anatase (TiO2), at a (001) biaxial strain of +0.75%; PBEsol; a-axis lattice constant: 3.801 Å; c-axis lattice parameter: 9.479 Å; vs measured: unstrained TiO2 (anatase, I41/amd): a = 3.784, c = 9.507 Å
ScBiSSeTe, sheet; r2SCAN (remark: doubtful: it includes the strain energy of another functional's geometry); ΔHf: -1.03 eV/atom
monoclinic IrCoSi2 (space group P21); PBE; minimum optical phonon frequency ω_min at the Γ point (imaginary modes negative): 104.6 1/cm
rock-salt RbBr (space group Fm-3m), (110) surface, 9.9 Å film; r2SCAN; valence band maximum below the vacuum level: 5.72 eV
tetragonal Ni3O4 (space group I41/amd); LDA (remark: doubtful); DOS near EF (about ±0.4 eV): 0.572 states/eV per atom; spin polarisation near the Fermi level: -39.61 %; largest on-site spin moment: 0.754 μ_B
orthorhombic GeHfO4 (space group Cmmm), (100)-oriented surface, 13.1 Å thick; PET-OMat-S (machine-learned potential); surface energy γ: 0.80 J/m2
rhombohedral KLuF4 (space group R-3m), (11-20)-oriented surface, 5.9 Å thick; PBE; surface energy γ: 0.27 J/m2
In3GaAs4 (space group Amm2); PBE; calculated E_gap: 0.00 eV; vs measured: In0.75Ga0.25As (alloy, F-43m): band gap 0.57 eV (12 K, band-to-band photoluminescence peak)
marcasite-type RuSb2, Pd replacing Ru, biaxial ε∥ = -2.4% on (001), doping level 1/8; PBE; a-axis lattice constant: 5.874 Å; unit cell dimension b: 6.581 Å; c-axis lattice parameter: 3.330 Å; mean distance between the dopant and its 6 nearest neighbours: 2.667 Å; relative change in volume per atom: 1.763 %
Na3BN2 (space group P21/c), Hg substituting for B, 1 in 4; PBE; cell spin magnetic moment: 0.999 μ_B; largest on-site spin moment: 0.323 μ_B
B2 AlFe, (110)-oriented surface, 10.1 Å thick; PBE; DOS near EF (about ±0.2 eV): 0.992 states/eV per atom; spin polarisation near the Fermi level: -56.03 %; largest on-site spin moment: 1.925 μ_B
InGaS3 (space group R3c), (11-20) surface, 9.5 Å film; PET-OMAD-S (machine-learned potential); surface energy γ: 0.41 J/m2
monoclinic Li2Ga2TaVS8 (space group C2/m); MACE-MPA-0 (machine-learned potential); volume per atom: 19.3 Å³/atom
LaGe2TaO8 (space group I-4m2); PBE (remark: doubtful); harmonic mean of the directional hole effective masses: 0.883 mₑ
Cs5Sr2Sb3 (space group I4/mmm); PET-OMat-S+D3(BJ) (machine-learned potential); volume per atom: 47.8 Å³/atom
tetragonal Li2PbGeS4 (space group I-42m), (100)-oriented surface, 13.0 Å thick; PBEsol; valence band maximum below the vacuum level: 6.23 eV
HgZnTe2 (space group P3m1), Sb substituting for Te (next to 1 Hg and 3 Zn), 1 in 18; PBEsol; a-axis lattice constant: 4.414 Å; c-axis lattice parameter: 7.347 Å; mean distance between the dopant and its 4 nearest neighbours: 2.614 Å; relative change in volume per atom: -0.695 %
monoclinic Au4N3F3 (space group C2); PBE; ΔHf: 0.40 eV/atom
hexagonal VAl (space group P-6m2); PBE; DOS near EF (about ±0.4 eV): 0.808 states/eV per atom
monoclinic ordered Ge0.1875Si0.8125 (space group Cm), neutral interstitial H atom, cell size N_atoms = 32; LDA; calculated max. energy gap near EF: 0.270 eV; calculated electronic gap between occupied and empty levels: 0.000 eV
B2 HfRu, (110)-oriented surface, 6.8 Å thick; PBE; vacuum work function: 4.41 eV
YScAl2N4 (space group R-3m), neutral Al vacancy, 32-atom cell; PBEsol (remark: doubtful: the moment doesn't fit the electron count, so bands are partly filled on this k-mesh); cell spin magnetic moment: 1.517 μ_B; largest on-site spin moment: 0.190 μ_B
Mo4GaSe8 (space group F-43m); PBEsol (remark: doubtful); DOS near EF (about ±0.4 eV): 0.379 states/eV per atom; spin polarisation near the Fermi level: -19.62 %
monoclinic SnMoS4 (space group Cm), 2D form, 2 monolayers; LDA; DOS near EF (about ±0.2 eV): 0.347 states/eV per atom